AlB2-type B2Sc (P6/mmm) by r2SCAN meta-GGA -> bulk elastic modulus 196 GPa [observed: bulk modulus 196 GPa (powder, high-pressure X-ray diffraction)]
Au3Cr7O12 (P-62m) by r2SCAN+U -> heat of formation -1.88 eV per atom
Nb8W6O7 (P4/mmm) by r2SCAN, with independent particles -> imaginary part of the film's refractive index at 193 nm 2.44, film n at 193 nm 1.70, absorber thickness for OD = 3 at λ = 193 nm 44 nm
WB2 (R-3m) by r2SCAN meta-GGA (remark: with spin-orbit coupling) -> E_hull (compound itself excluded from the hull) 40 meV/atom
ErS2Sr (R-3m) by linear response in r2SCAN -> electron-phonon coupling constant λ 0.32
AgBiO2 (Pca21) by optB86b-vdW -> heat of formation -0.86 eV per atom
Cs4MgZn5Te8 (I222) by r2SCAN meta-GGA -> heat of formation -0.93 eV per atom
NbO2 (P2_1/c), start: r²SCAN by G₀W₀@r2SCAN -> G0W0 quasiparticle lifetime of electrons 2 eV above the Fermi level 0.9 fs, inelastic mean free path (IMFP) of 2 eV electrons from G₀W₀ 0.2 nm, inelastic mean free path (IMFP) of 5 eV electrons from G₀W₀ 0.3 nm
beta-SiZr, spin-orbit: if heavy by r2SCAN meta-GGA -> phonon-limited resistivity along the most conductive direction at 300 K 11.42 μΩ-cm, ratio of the resistivity along the least conductive direction to that along the most conductive 1.31, r2SCAN Ziman electron-phonon resistivity at 77 K, SOC-corrected where applicable 1.29 μΩ-cm, r2SCAN phonon-limited temperature coefficient of resistivity α at 300 K with any correction for spin-orbit coupling 0.403 % per K, Drude relaxation time at 300 K (r2SCAN, with any spin-orbit correction) 27.1 fs, plasma frequency (r2SCAN, with any SOC correction) 3.67 eV
InO6Sb3 (P2_1/c) by r2SCAN+rVV10 -> crystal density 6.00 g/cm3, E_hull (compound itself excluded from the hull) 39 meV/atom, cohesive energy (E_coh) 4.34 eV per atom
Ni2TiO4 (Fd-3m) by r2SCAN+U+rVV10 -> crystal density 5.27 g/cm3, E_hull (compound itself excluded from the hull) 11 meV/atom
HfOs (Pm-3m), spin-orbit: if heavy by the Boltzmann equation for a metal (r2SCAN, scaled by Ziman's formula, with PBEsol's spin-orbit correction) -> r2SCAN Ziman electron-phonon resistivity at 77 K, SOC-corrected where applicable 0.69 μΩ-cm
Ta3S4 (P63/m) by vdW-DF3-opt2 -> mean atomic volume 18.9 Å3/atom
ScSbS3 (Pnma) by r2SCAN+D4 -> shear elastic modulus 23 GPa, modulus of elasticity in tension 58 GPa
GeMgY (I4/mmm) by r2SCAN meta-GGA -> bulk elastic modulus 71 GPa
HNV2 (P-3m1) by DFT (PBEsol) -> shear elastic modulus 142 GPa, modulus of elasticity in tension 359 GPa